Calculated properties

compound; space group; case; method; volume [Å³/atom]; measured
CuV4O10; C2; -; r²SCAN; 12; -
CaMgFeTe3; P21/m; -; r²SCAN; 29; -
ZrWS5; Pc; -; r²SCAN+rVV10; 20; -
BiMoO4; P-1; -; r²SCAN+rVV10; 13; -
Fe2MoO6; Aea2; -; r²SCAN+U; 13; -
Co3In; P63/mmc; -; r²SCAN; 14; -
Nb3Mo9Mn8C4; R32; -; r²SCAN; 14; -
Y2Ge3N4; Imm2; -; r²SCAN; 15; -
Cd3IrO6; R-3; -; r²SCAN; 13; -
FeTa2Te6; C2/m; -; r²SCAN+rVV10; 26; -
Tl5Si2; I4/mmm; -; r²SCAN; 28; -
Hf2N2Te; Cmc21; -; HSE; 22; -
LaLuTe3; Fddd; -; r²SCAN+rVV10; 36; -
Fe2B3; P21/m; -; r²SCAN; 8; -
cubic dicalcium silicide; -; -; r²SCAN+rVV10; 30; -
LaCmAu2; Pmmn; -; r²SCAN; 26; -
A15 Nb3Ge; Pm-3n; no spin; r²SCAN; 17; Nb3Ge (Pm-3n): volume 17.25 Å³/atom (diffraction)
ScGa2N3; Imm2; -; r²SCAN; 12; -
Fe3O4; Cmcm; -; r²SCAN+U; 10; Fe3O4 (Fd-3m): volume 10.56 Å³/atom (diffraction)
Ca4C3; C2/m; -; r²SCAN; 22; -
CaLaO2; P-3m1; -; r²SCAN; 15; -
Tl2InTaS5; I4/m; -; r²SCAN; 26; -
TlAg2AsS4; I-42m; -; r²SCAN; 24; -
CoPd2ZrO6; C2/m; -; r²SCAN+U; 11; -
CaZnSn2; P21; -; r²SCAN; 27; -
Bi2IrTe5; P2/m; -; r²SCAN+rVV10; 31; -
CuAuCrO5; Cmc21; -; r²SCAN+U; 15; -
BiNi3O6; P212121; -; r²SCAN+U+rVV10; 10; -
GeSb2S7; P63cm; -; r²SCAN+rVV10; 26; -
TiIn2Sn; P-62m; -; r²SCAN; 23; -
AlTiS3; I41/amd; -; r²SCAN+rVV10; 19; -
FeAl2VO6; R3; -; r²SCAN+U; 9; -